DFT (LDA) run on rhombohedral Sb2 Se2 Te1 (space group R-3m) (remark: doubtful: the gap is so narrow that the bands may be crossed or inverted) finished: theoretical smallest direct gap = 0.115 eV
vdW-DF3-opt1 run on trigonal Al1 Ga4 N6 Y1 (space group P3m1) finished: formation energy = -0.86 eV/atom
DFT (r2SCAN) run on monoclinic As1 Br5 K2 (space group C2) (remark: doubtful) finished: hole mass (harmonic mean over directions) = 1.807 m_e
DFT-PBEsol run on cubic Be4 O1 S3 (space group P-43m), fixed Be4Se3O cell (remark: without LO-TO splitting) finished: highest zone-center phonon frequency = 630 cm-1
r2SCAN+rVV10 run on monoclinic Cs2 I4 In1 Na1 (space group P2/m) finished: theoretical band gap = 2.90 eV
r2SCAN+rVV10 run on Mg4PdTl (space group I422) finished: theoretical band gap = 0.00 eV
DFT (r2SCAN) run on orthorhombic Al1 As1 Ga2 Sb2 (space group Imm2) finished: density = 5.007 g/cm³, mean distance to the nearest neighbour = 2.530 Å, lattice constant a = 4.232 Å, lattice constant b = 12.70 Å, lattice constant c = 5.983 Å, mean distance from the As site to its 4 nearest neighbours = 2.487 Å
rVV10 run on monoclinic ordered Si0.75Ge0.25Cl2 (space group Pm) finished: hole mass (harmonic mean over directions) = 0.699 m_e, shear modulus (Hill average) = 7.45 GPa, Young's modulus (Hill average) = 18.77 GPa, highest zone-centre vibration of the computed cell = 575.8 cm⁻¹, energy of mixing from SiCl2 and GeCl2 in the Pnma structure = 3.239 meV/atom, Poisson's ratio (Hill average) = 0.259
DFT-PBEsol run on orthorhombic Al1 In3 N1 Sb3 (space group Amm2) finished: lowest optical phonon at the zone centre (negative if imaginary) = 33.36 cm⁻¹
DFT-PBEsol run on orthorhombic P2 Se5 (space group Fdd2) finished: volume = 33.8 Å³/atom; vs observed: P2 Se5 (P21/c): volume 26.97 Å³/atom (295 K, diffraction)
DFT (r2SCAN) run on tetragonal Al3 Ge3 Ni4 W2 (space group I4/mmm) finished: volume = 13.1 Å³/atom
DFT-PBEsol run on tetragonal Au5 Li1 (space group P4/mmm) finished: volume = 16.2 Å³/atom
DFT-PBEsol run on LaInSb2Te6 (space group Imm2) finished: density = 6.511 g/cm³, mean distance to the nearest neighbour = 3.088 Å, lattice constant a = 4.407 Å, lattice constant b = 6.198 Å, lattice constant c = 23.58 Å, mean distance from the La site to its 6 nearest neighbours = 3.186 Å
hybrid DFT (HSE06) run on Cd2AsI (space group I-42d) finished: lowest optical phonon at the zone centre (negative if imaginary) = 27.95 cm⁻¹
HISS run on HfNb2O7 (space group Pa-3), on the lattice of HfV2O7 finished: theoretical smallest direct gap = 6.353 eV
MACE-MPA-0 (machine-learned potential) run on RbNa2H3 (space group Immm) finished: volume = 18.5 Å³/atom
DFT (LDA) run on trigonal K2 Mg2 O7 Si2 (space group P-31m) finished: volume = 11.0 Å³/atom
SevenNet-l3i5 (machine-learned potential) run on cubic Ag1 Br6 Cs2 P1 (space group Fm-3m) finished: volume = 33.0 Å³/atom
DFT (r2SCAN) run on BaMnGe (space group P4/nmm), -3% biaxial strain in the (100) plane (remark: doubtful: this method may have relaxed the cell to another structure than the given one) finished: lattice constant c = 9.769 Å, density = 4.841 g/cm³; vs observed: unstrained BaMnGe (P4/nmm): c = 7.893 Å (powder, neutron diffraction at low temperature)
DD-r2SCANH run on SiCN2 (space group Pmn21), +3% biaxial strain in the (001) plane, other dimensions held finished: theoretical smallest direct gap = 3.604 eV
hybrid DFT (HSE06) run on tetragonal Ca2 In1 Ir1 N1 (space group P4/mmm) finished: density of states within about 0.2 eV of the Fermi level = 0.460 states/eV per atom, shear modulus (Hill average) = 33.93 GPa, Young's modulus (Hill average) = 89.04 GPa, elastic constant C11 = 117.0 GPa, elastic constant C12 = 7.62 GPa, elastic constant C13 = 62.95 GPa
DFT (r2SCAN) run on tetragonal As1 Au3 Te4 (space group I-42m), fixed Cu3AsTe4 cell finished: density of states within about 0.2 eV of the Fermi level = 0.257 states/eV per atom
r2SCAN+D4 run on orthorhombic K2 Se1 (space group Pnma) finished: static dielectric constant = 8.1
PET-MAD-S 1.6 (machine-learned potential) run on rhombohedral B2 Ba1 O6 Sn1 (space group R-3) finished: volume = 12.9 Å³/atom